Computed values

Task: estimate the PBEsol result for ScPb2TaS6 [Fm-3m].
Answer: volume per atom 22.6 Å3/atom

Q: What does r²SCAN+rVV10 give for WPI [P-6m2] (pressurized to 1 GPa)?
A: The volume per atom is 20.2 Å3/atom.

Task: estimate the PBEsol result for dithallium carbonate (Tl2CO3) [C2/m].
Answer: volume per atom 16.9 Å3/atom

Q: What does Stillinger-Weber (force field) give for 10H-zinc monosulfide [P63mc] (uniaxial strain ε = -2.4% along [0001])?
A: The volume per atom is 19.7 Å3/atom.
Measurements on unstrained ZnS (10-layer polytype, P63mc) find a volume of 19.76 Å³/atom (diffraction).

Task: estimate the PBEsol result for SrPdZnGe2 [I-4m2] (uniaxial strain ε = +1.5% along [100]).
Answer: volume per atom 19.6 Å3/atom

Q: What does r²SCAN give for indium monoiodide (InI) [Cmcm]?
A: The volume per atom is 37.9 Å3/atom.
Experimentally, InI (Cmcm) has a volume of 37.20 Å³/atom (diffraction).

Task: estimate the EAM (force field) result for η2-AlCu ((001) in-plane biaxial strain of -1.2%).
Answer: volume per atom 13.2 Å3/atom
Experimentally, unstrained AlCu (C2/m) has a volume of 14.03 Å³/atom (diffraction).

Task: estimate the PET-MAD-S 1.6 (machine-learned potential) result for Sr2ZrHfO6 [Amm2] (pressurized to 6 GPa).
Answer: volume per atom 13.6 Å3/atom